Calculated properties

tetragonal CdPd₅Se (P4/mmm, tetragonal)
functional: MACE-MPA-0 (machine-learned potential)
average volume per atom: 17.0 Å³/atom

rhombohedral ordered Ta₀.₇₅Nb₀.₂₅C (R3̄m, rhombohedral)
functional: DFT (LDA)
DOS within ~0.2 eV of E_F: 0.338 states/eV per atom

orthorhombic IK₂MnP (Ima2, orthorhombic)
functional: DFT-PBE
remark: not the ground state
maximum first-shell P–neighbour separation r_max: 2.365 angstrom

Pb2SnGeS6 (Amm2)
functional: DFT-PBEsol
electron effective mass m*: 0.21 m0

GeSiO2S2 (C2)
functional: SevenNet-l3i5 (machine-learned potential)
formation energy per atom: -1.28 eV per atom

orthorhombic Au₄In₃Sn (Pmm2, orthorhombic), under uniaxial strain of -1.2% in the [001] direction
functional: CHGNet 0.3.0 (machine-learned potential)
remark: doubtful: it relaxed to a cell whose proportions differ from the given one's by over 8%
average volume per atom: 22.3 Å³/atom

rhombohedral Cs₂F₆FeNi (R3m, rhombohedral)
functional: PBE+U
average volume per atom: 17.0 Å³/atom

orthorhombic CrFeGaO₄ (Imma, orthorhombic)
functional: PBE+U
largest atomic spin magnetic moment: 3.710 μB

HfNbSe2Te2, sheet
functional: DFT-r2SCAN
DOS within ~0.2 eV of E_F: 0.513 states/eV per atom

TaN (P63mc)
functional: DFT-PBEsol
ρ_calc: 12.67 g/cc
mean nearest-neighbour (NN) spacing: 1.965 angstrom
lattice parameter a: 3.122 angstrom
cell length c: 6.053 angstrom
avg. NN distance at the Ta site (4 neighbors): 2.060 angstrom
expt.: TaN (ε, hexagonal, P-62m): density 14.3 g/cm³

rhombohedral Ba₂O₁₂Ti₃Zr₂ (R3̄, rhombohedral), under uniaxial strain of +1.5% in the [112̄0] direction
functional: DFT-PBEsol
cell length c: 28.28 angstrom
ρ_calc: 5.486 g/cc
mean nearest-neighbour (NN) spacing: 1.999 angstrom
smallest first-neighbour distance of oxygen: 1.855 angstrom
maximum first-shell O–neighbour separation r_max: 2.169 angstrom
average lateral strain: -0.495 %

orthorhombic KO₆ScZr₂ (Pmm2, orthorhombic), pressure: 6 GPa
functional: vdW-DF2
average volume per atom: 14.4 Å³/atom

cubic HfO₄Si (F4̄3m, cubic), at the lattice parameters of TiSiO₄
functional: PBEsol0
calculated E_g: 7.25 eV
expt.: unstrained HfO4Si (amorphous): band gap 6.0 eV

monoclinic Hf₅N₆Zr (P2/m, monoclinic), under uniaxial strain of -1% in the [010] direction
functional: DFT-PBEsol
average volume per atom: 11.4 Å³/atom

tetragonal BiCa₃O₇Ta (I4mm, tetragonal)
functional: DFT-PBE
calculated E_g: 0.00 eV

antifluorite Li₂S
functional: DFT-PBEsol
average volume per atom: 15.1 Å³/atom
expt.: volume 15.62 Å³/atom (diffraction)